Computed values

cubic barium zirconium lead oxide (Ba2ZrPbO6) in Fm-3m, ε_[111] = -0.5%, uniaxial by GLLB-SC -> calculated energy band gap 4.30 eV
orthorhombic indium hafnium oxide (In2HfO5) in Cmcm by r2SCAN+D3(BJ)-ATM -> electron band mass 0.34 m₀
rhombohedral Hf-Bi compound Hf3Bi2 in R-3m by DFT (r2SCAN) (remark: without LO-TO splitting) -> top zone-centre optical mode 157 cm⁻¹
trigonal ordered In0.5Ga0.5Se in P3m1, pressure: 2 GPa by HSE06+D3 -> lattice parameter a 3.838 Å, c 16.02 Å, density 5.565 g cm⁻³, mean nearest-neighbour (NN) spacing 2.533 Å, shortest Ga–neighbor distance in the first coordination shell 2.475 Å, longest Ga bond length in the first coordination shell 2.598 Å
BaMnWO6 in P312, +2% uniaxial strain along [11-20] by evGW@r2SCAN -> calculated energy band gap 4.53 eV
cubic Zr-Mo-Rh compound Zr2MoRh in Fm-3m by optB88-vdW -> electronic density of states near the Fermi level (within about 0.2 eV) 0.754 states/eV per atom, Fermi velocity averaged over the Fermi surface 4.123 10⁵ m/s
monoclinic potassium calcium cadmium telluride (K2CaCd2Te4) in C2/m by DFT (r2SCAN) -> calculated lowest direct bandgap 1.777 eV
monoclinic TiGeSi in C2/c by DFT (PBEsol) -> formation enthalpy -0.58 eV per atom
rhombohedral molybdenum selenide (MoSe2) in R-3m by GFN1-xTB (tight binding) (remark: doubtful: it relaxed to a cell whose proportions differ from the given one's by over 8%) -> wavenumber of the lowest-lying optical phonon at the Brillouin zone centre (negative if imaginary) 99.69 cm⁻¹
rhombohedral Ni-Pt-Ag-Bi compound NiPt2Ag3Bi6 in R-3 by HSEsol -> atomic volume 23.0 Å^3/atom
triclinic Cd4Hg2S4TeSe in P1, +1.5% (001) biaxial strain by hybrid DFT (HSE06) -> calculated lowest direct bandgap 1.115 eV
cubic cesium tantalum sulfide (Cs3TaS4) in I-43m, at the lattice parameters of Tl3TaS4 by DFT (LDA) -> wavenumber of the lowest-lying optical phonon at the Brillouin zone centre (negative if imaginary) 38.59 cm⁻¹
hexagonal Mg3BN3 by r2SCANh -> calculated lowest direct bandgap 2.511 eV
hexagonal Hf-Zr-In compound HfZrIn in P63/mmc by PET-OMAD-S (machine-learned potential) -> bulk modulus B 103 GPa
rhombohedral ordered Mg0.25Hg0.75S0.5Se0.5 in R3m by SG4 -> wavenumber of the lowest-lying optical phonon at the Brillouin zone centre (negative if imaginary) 19.42 cm⁻¹
powellite (CaMoO4), +1% (110) biaxial strain by r2SCANh -> calculated lowest direct bandgap 4.802 eV [experiment: unstrained CaMoO4 (I41/a): band gap 4.76 eV (single crystal, optical absorption edge)]